compound; symmetry; system; functional; remark; V/N [Å^3/atom]; measured
WMo6C7; P-6m2; at 6 GPa; MACE-MPA-0 (machine-learned potential); -; 10.1; -
hexagonal KMnCO3F; P-6m2, hexagonal; -; PET-OMat-S (machine-learned potential); not the ground state; 13.7; -
triclinic In2GaAl3P2N4; P1, triclinic; under biaxial strain of +3.6% in the (001) plane; DFT-PBE; -; 15.9; -
cadmium thiogallate (CdGa2S4); -; -3% [100] uniaxial strain; DFT-PBEsol; -; 22.1; unstrained CdGa2S4 (I-4): volume 22.37 Å³/atom (diffraction)
tetragonal Sr2TiSnO6; P4mm, tetragonal; -; DFT (LDA); -; 12.3; -
P2O3; P-3m1; -; PW91; -; 17.4; P2O3 (P21/m): volume 16.60 Å³/atom (diffraction)
D022 VNi3; -; external pressure of 6 GPa; MEAM (force field); -; 11.7; VNi3 (I4/mmm) at ambient pressure: volume 11.31 Å³/atom (diffraction)
tetragonal BaFe2PAs; I4mm, tetragonal; +3.6% [110] uniaxial strain; DFT (r2SCAN); -; 18.9; -